Simulation summary

formula	symmetry	functional	remark	result	experiment
MnRh4In3	P4/mmm, #123	r2SCAN meta-GGA	-	modulus of rigidity 79 GPa; Young's modulus of elasticity 206 GPa	-
NiGeP	P21/c, #14	PBEsol+DMFT at 600 K with a fixed double counting, paramagnetic	-	DMFT bandgap E_g in the PM phase 0.0 eV; effective mass enhancement from dynamical mean-field theory 1.09; DMFT Sommerfeld coefficient C_el/T per formula unit 1.0 mJ/(mol K²); DMFT local moment μ_loc (instantaneous) 1.016 μ_B; DMFT persistent local moment 0.02 μ_B	-
Te2Br2Cl2(01-3)	P1, #1	r2SCAN+rVV10	-	surface formation energy 0.15 J/m^2	-
LuMnGe2	Pbam, #55	r2SCAN meta-GGA	the magnetic order is undecided	net magnetic moment μ 0.84 μ_B/atom	-
Y3Fe4Al2	P-1, #2	r2SCAN meta-GGA	-	mass density 5.60 g/cm³; energy above the convex hull of competing phases 54 meV atom⁻¹; cohesive energy (E_coh) 4.41 eV per atom; density of states at the Fermi level 0.68 per eV per atom	-
fluorite-type AuIn2	-	the relaxation of a second structure type (r2SCAN)	-	DFT bandgap difference (rutile-type minus original structure) 0.00 eV; ΔV/V_initial (initial phase → rutile phase) 15.5 %	-
Y3VO6	R-3, #148	r2SCAN+U	-	formation enthalpy -3.60 eV per atom	-
Mn2Te3O8	C2/c, #15	r2SCAN+U	-	mean atomic volume 15.9 Å^3/atom	volume 15.67 Å³/atom (diffraction)
C6O2F4	P21/c, #14	r2SCAN+rVV10	-	mass density 2.17 g/cm³; energy above the convex hull of competing phases 407 meV atom⁻¹; cohesive energy (E_coh) 5.41 eV per atom	-
Th3Pt4	R-3, #148	r2SCAN meta-GGA	-	calculated VBM–CBM gap 0.00 eV	-
BaIn2Bi	Cmcm, #63	r2SCAN+rVV10	-	mass density 7.06 g/cm³; energy above the convex hull of competing phases 50 meV atom⁻¹; cohesive energy (E_coh) 3.10 eV per atom; density of states at the Fermi level 0.39 per eV per atom	-
SrAuIn3(101)	I4mm, #107	r2SCAN meta-GGA	-	surface formation energy 0.71 J/m^2	-
Fe3GaAl2	Pmmm, #47	r2SCAN meta-GGA	-	net magnetic moment μ 0.00 μ_B/atom	-
Rb3BP2	C2/c, #15	r2SCAN meta-GGA	-	net magnetic moment μ 0.00 μ_B/atom	-
CuPt-ordered GaAlAs2	-	r2SCAN, with the LDA for the positron	-	bulk positron lifetime 236 ps	-
PtCrO4	Cmmm	r2SCAN meta-GGA	-	bulk modulus B_0 252 GPa	-
LiSc4O5	I4/m	r2SCAN meta-GGA	-	mass density 4.22 g/cm³; energy above the convex hull of competing phases 47 meV atom⁻¹; cohesive energy (E_coh) 6.37 eV per atom; density of states at the Fermi level 0.29 per eV per atom	-
Cu2HgSiTe2S2	C2, #5	r2SCAN meta-GGA	-	mass density 6.02 g/cm³; energy above the convex hull of competing phases 77 meV atom⁻¹; cohesive energy (E_coh) 3.20 eV per atom	-
Cs2CeCl6	P-3m1	r2SCAN meta-GGA	-	bulk modulus B_0 14 GPa	-
In2VTe4	P-3m1, #164	HSE06 hybrid DFT	-	calculated VBM–CBM gap 1.13 eV	-
Ti5TaOs4	R-3m, #166	r2SCAN meta-GGA	-	calculated VBM–CBM gap 0.00 eV	-
Ag2CdSiTe3Se	P1, #1	HSE06 hybrid DFT	-	calculated minimum direct band gap 1.49 eV	-
tugarinovite (MoO2)	-	r2SCAN0	-	calculated minimum direct band gap 1.75 eV; mass density 6.49 g/cm³	density 6.5 g/cm³ (monoclinic (distorted rutile))
Li2TeS3	P21/c, #14	r2SCAN+rVV10	-	mean atomic volume 20.1 Å^3/atom	-